Simulation summary

LaIrGa₅ (P4/mmm) was studied in HSE06, where its computed energy gap equals 0.00 eV.
Mg4HgZnO6 (P-3m1) was studied in mBJ, where its computed minimum direct band gap equals 1.996 eV.
In experiments on unstrained Ta3Sn (Pm-3n), the volume is 18.36 Å³/atom (diffraction). Within vdW-DF3-opt1, Ta₃Sn (Pm3̄n) (-2.4% isotropic strain within the (001) plane) is found to have a cell volume per atom of 17.8 A^3/atom.
H₆O₂ICl (R3m) (-2% isotropic strain within the (0001) plane) was studied in optB88-vdW (remark: doubtful: it relaxed to a cell whose proportions differ from the given one's by over 8%; without LO-TO splitting), where its highest optical phonon frequency at Γ equals 2817 1/cm.